δ-MoN (P6$_3$mc, hexagonal), +3% [0001] uniaxial strain, lateral dimensions fixed | MS2 | density of states within about 0.4 eV of the Fermi level: 0.417 states/eV per atom
ordered HfSe$_{1.5}$Te$_{0.5}$, nanosheet, ε$_{biax}$ = +1.6% in plane | PBEsol | energy relative to the unstrained cell: 4.414 meV/atom | mean in-plane stress, positive in tension: 1.110 N/m | density of states within about 0.2 eV of the Fermi level: 0.083 states/eV per atom
paraelectric LiNbO$_3$ (R$\bar{3}$c, rhombohedral), under an applied pressure of 12 GPa | PBE | mean electron mass: 0.60 m_e
HfMoN$_2$ (P$\bar{3}$m1, trigonal) | r²SCAN (remark: doubtful) | density of states within about 0.2 eV of the Fermi level: 0.276 states/eV per atom
InTe3 (R3m) | PBEsol | lattice constant a: 4.115 Å | lattice constant c: 24.00 Å | density: 7.042 g/cm³ | mean distance to the nearest neighbour: 3.034 Å
Sc4AlN5 (R-3m), -3.6% biaxial strain in the (0001) plane | PBE | strain normal to the (0001) plane: 1.432 %
MoSSe (P$\bar{6}$m2, hexagonal), (0001)-plane biaxial strain: +1.5%, cell clamped out of plane | PBE+D3(BJ) (remark: without LO-TO splitting) | top optical phonon: 448 cm-1; vs experiment: MoSSe (Janus 2H-type monolayer, P3m1): highest zone-centre phonon 441 cm⁻¹ (monolayer, 298 K, Raman)
ThCoGa$_4$ (Cmcm, orthorhombic), uniaxially strained by -1.5% along [001] | r2SCAN+SOC | calculated band gap: 0.00 eV; vs experiment: unstrained ThCoGa4 (Cmcm): band gap 0 eV (metallic, no gap)
NaGdO$_2$ (I4$_1$/amd, tetragonal) | r²SCAN | volume: 14.2 Å³/atom; vs experiment: volume 14.28 Å³/atom (diffraction)
Pb$_3$HfZr$_2$Se$_9$ (P3m1, trigonal) | r2SCAN+rVV10 | hole mass (harmonic mean over directions): 0.642 m_e
RuCuAl2 (P4/mmm), -3% biaxial strain in the (100) plane, other dimensions held | PET-OMat-S (machine-learned potential) (remark: without LO-TO splitting) | top optical phonon: 456 cm-1
Fe$_4$Co$_3$Pt (Cmmm, orthorhombic), uniaxially strained by +2% along [010] | PW91 | net moment: 2.12 μB/atom
Si$_6$C$_5$Ge (Cm, monoclinic) | PBE | lattice constant a: 17.00 Å | lattice constant b: 3.165 Å | lattice constant c: 5.665 Å | density: 3.474 g/cm³ | mean distance to the nearest neighbour: 1.935 Å | β of the conventional cell: 109.2 °
potassium copper titanium nitride KCuTiN2 (No. 115) | PBEsol | density: 3.837 g/cm³ | mean distance to the nearest neighbour: 2.160 Å | lattice constant a: 3.550 Å | lattice constant c: 6.133 Å | mean distance from the K site to its 10 nearest neighbours: 3.142 Å
Ga$_5$AlP$_6$ (R3, rhombohedral) | GFN1-xTB (tight binding) | volume: 22.3 Å³/atom
VNbCP (R3m, rhombohedral) | PBE | density: 6.145 g/cm³ | mean distance to the nearest neighbour: 2.219 Å | lattice constant a: 3.182 Å | lattice constant c: 17.27 Å | mean distance from the P site to its 6 nearest neighbours: 2.559 Å